1. ordered Cs$_{0.5}$Rb$_{0.5}$, (010)-oriented film, approximately 13 Å thick, indexed in the unit cell of the ordered structure: PW91 E$_{vac}$ − E$_F$ 1.95 eV
2. Bi$_2$NbSe$_8$Ta, 2D sheet: SCAN E$_{vac}$ − E$_F$ 5.59 eV
3. MoP(11-20) [P6$_3$/mmc], 6.4 Å thick layer: r²SCAN E$_{vac}$ − E$_F$ 4.57 eV
4. ScSn$_3$(0001) [P6$_3$/mmc], 11.3 Å thick layer: GGA-PBEsol E$_{vac}$ − E$_F$ 3.90 eV
5. PtSn4 [Ccce], (110) surface, 8.4 Å film: r²SCAN E$_{vac}$ − E$_F$ 4.30 eV; vs observed: PtSn4 (orthorhombic PtSn4, Ccce): work function 4.7 eV (film, (010) face, photoemission secondary electron cut-off)
6. B2 AlPt(110), 19.7 Å thick layer: WC E$_{vac}$ − E$_F$ 4.90 eV
7. AuPtSn$_8$, (010)-oriented film, about 12 Å thick, orientation given in the ordered crystal's axes, with germanium in place of the outermost tin: HSE (remark: doubtful: this k-mesh is coarse for a metal) E$_{vac}$ − E$_F$ 4.18 eV
8. CoSiW(100) [Pnma], 12.0 Å thick layer: GGA-PBE E$_{vac}$ − E$_F$ 4.83 eV
9. S$_2$Se$_2$SnZr [Pm], 2D sheet, 2 layers thick: GGA-PBEsol (remark: doubtful) E$_{vac}$ − E$_F$ 5.94 eV
10. N$_3$NbTi$_2$(001) [I4/mmm], 12.8 Å thick layer: rVV10 E$_{vac}$ − E$_F$ 3.47 eV
11. AuZr$_2$(100) [I4/mmm], 8.3 Å thick layer: DFT-LDA E$_{vac}$ − E$_F$ 3.75 eV
12. AlCuNi(110) [F-43m], 7.9 Å thick layer: DFT-LDA E$_{vac}$ − E$_F$ 4.60 eV